Simulation summary

According to Boltzmann equation in r2SCAN, NiGeF6 (space group R-3, #148) (remark: without scattering by spins) has a ratio of largest to smallest principal lattice thermal conductivity at 300 K from the phonon Boltzmann equation at the r²SCAN level of 1.37, a lowest directional κL at 300 K (r2SCAN, phonon BTE) of 8.17 W/m-K and an avg. lattice thermal conductivity (LTC) at 300 K with the r2SCAN meta-GGA of 9.17 W/m-K.
At the r2SCAN+rVV10 level, two-layer pseudowollastonite (CaSiO3) shows a volume per atom of 13.0 A^3/atom. As measured, CaSiO3 (C2/c) has a volume of 13.27 Å³/atom (diffraction).
According to r²SCAN, YBi12O20 (space group I23, #197) has a lowest principal plasma energy of 1.17 eV, a principal plasma energy ratio ħω_p,mid/ħω_p,max of 1, a solar absorptance αs (flat surface) of 83 %, a light transmittance τv of a layer of thickness 10 nm under daylight illumination of 89 %, a plasmonic quality factor −ε1/ε2 at 633 nm of 0.00 and a reflectance (633 nm) of 17 %.
According to r²SCAN, ScCoSn (space group Pnma, #62) has a solar absorptance αs (flat surface) of 50 %, a light transmittance τv of a layer of thickness 10 nm under daylight illumination of 29 %, a plasmonic quality factor −ε1/ε2 at 633 nm of 0.00, a reflectance (633 nm) of 46 %, a mean interband contribution to Im ε between 800 and 2500 nm of 30.6 and a volume-normalized absorption cross-section of a small spherical particle in water, averaged over λ = 700–1350 nm of 5.6 μm² per μm³.
According to r2SCAN+U, Li4Mn3O8 (space group C2/m, #12) (remark: the magnetic order is undecided) has a largest local moment of 2.62 Bohr magnetons, a saturation magnetic polarisation Js of 0.79 T and a magnetic energy difference ΔE = E_other − EFM (lowest-energy other order) of 0.0 meV per magnetic atom.
According to r2SCAN+rVV10, CsGa3(SeO3)2F6 (space group P6_3mc, #186) has a crystallographic density Dx of 4.53 g/cc, a ΔE vs. competing phases of -18 meV per atom and an energy of cohesion of 4.27 eV per atom.
According to HSE06, Na3RuH7 (space group P4_2/mnm, #136) has a calculated Eg of 4.00 eV.
According to strained cells' levels (r2SCAN, without spin-orbit coupling), BiScS3 (space group Pnma, #62) (temperature: 600, bands: hse06, carriers: holes, doping: 19) has a valence-band deformation potential of 1.1 eV.
At the r²SCAN level, NbW2B4 (space group Immm, #71) shows a volume per atom of 9.8 A^3/atom.
At the r²SCAN level, ZrS (space group P4/nmm) (wavelength: 930, thickness: 10) shows a lowest principal plasma energy of 2.69 eV, a principal plasma energy ratio ħω_p,mid/ħω_p,max of 1, a spectral width of the transparent region above the lowest plasmon frequency of 0.00 eV, a reflectance (930 nm) of 61 %, a plasmonic quality factor −ε1/ε2 at 930 nm of 0.41 and a L* of 82.
At the r2SCAN+rVV10 level, the (001) surface of stannite Cu2CdSiTe4 (space group I-42m) (remark: may be polar) shows a surface energy γ of 1.00 J m-2.
According to HSE06, Li2CaSiO4 (space group I-42m, #121) has a calculated lowest direct bandgap of 7.79 eV.
According to r²SCAN, Y3CoO6 (space group Cmc2_1, #36) has a MFP below which phonons contribute 50% of κ_lat at 300 K (r²SCAN, BTE) of 33.2 nm and a relative weight of four-phonon processes in the scattering of heat-conducting phonons at 300 K (r2SCAN Boltzmann transport) of 5.5 %.
According to r2SCANh, of the electrons alone, at long wavelengths, Ba8In8O19 (space group Cm, #8) has a Δn of 0.057 and a RI of 2.035.
At the r2SCAN with independent particles and HSE06's gap, at long wavelengths level, CaSb2Te4 (space group R-3m, #166) shows a static birefringence Δn (IPA) of 0.431 and an independent-particle refractive index in the long-wavelength limit of 4.60.
At the HSE06, without spin-orbit coupling level, K2NaCl3 (space group P-3m1, #164) shows a calculated absorber energy bandgap (Eg) in the photodiode of 6.33 eV.
According to r²SCAN, LaFeAl4 (space group Pmma, #51) has a calculated Eg of 0.00 eV.
At the r²SCAN level, FeSn2 (space group I4/mcm, #140) shows a photon-energy span of the hyperbolic band of 0.00 eV, a metric chroma (C*) of 3, a L* of 83.8, a CIE a* of 1, a b* color value (+ yellow, − blue) of -3 and a lowest principal plasma energy of 2.57 eV.
At the r²SCAN level, LiNi4O5 (space group I4/m, #87) shows a net spin moment of 0.00 μB/atom.
At the Meep, on r2SCAN level, Y9In3N2 (space group P-3m1, #164) shows a WGP extinction ratio at 193 nm of 11.8 dB and a wire-grid transmittance T at λ = 193 nm of 26 %.
At the r²SCAN level, Ti2Ta2C3 (space group C2/m, #12) shows a volume per atom of 11.9 A^3/atom.
According to r2SCAN+D4, Sb2Se2S (space group R-3m, #166) has a formation energy from the elements of -0.27 eV per atom.
According to Meep, on r2SCAN, Hf6ON2 (space group P-31m, #162) has a WGP extinction ratio at 248 nm of 31.3 dB and a wire-grid transmittance T at λ = 248 nm of 44 %.
At the r2SCAN+U+rVV10 level, MnBr2 (space group P-3m1, #164) shows a volume per atom of 26.9 A^3/atom.
According to anisotropic Eliashberg theory in r2SCAN, Ho2ZnSb4 (space group P-4m2, #115) has an anisotropic Eliashberg Tc (r2SCAN) of 0.4 K.
At the r²SCAN level, the (1 0 1) facet of CoPdSn4 (space group P4/mmm, #123) shows a workfunction of 4.39 eV.
According to r2SCAN+rVV10, the (100) surface of Bi2TeSe2 (space group Pnma) has an E_vac − E_VBM of 5.44 eV.
According to r2SCAN+rVV10, AgSn2Se3 (space group Immm, #71) has a color coordinate difference a* − b* of -3.0.
According to r2SCAN+rVV10, BiSc3Te2 (space group R-3m, #166) has a volume per atom of 25.9 A^3/atom.
At the HSE06 level, Cu2CdSnTe2S2 (space group C2, #5) (temperature: 300) shows a c-axis lattice thermal conductivity at 300 K from the Boltzmann transport equation with HSE06 of 4.02 W/m-K.
At the HSE06 level, Cu2ZnSnTe3Se (space group Cm, #8) shows a calculated Eg of 0.39 eV.
According to r2SCAN+rVV10, NdGaTe2 (space group R-3m) has a shear modulus of elasticity of 24 GPa and a modulus of elasticity in tension of 59 GPa.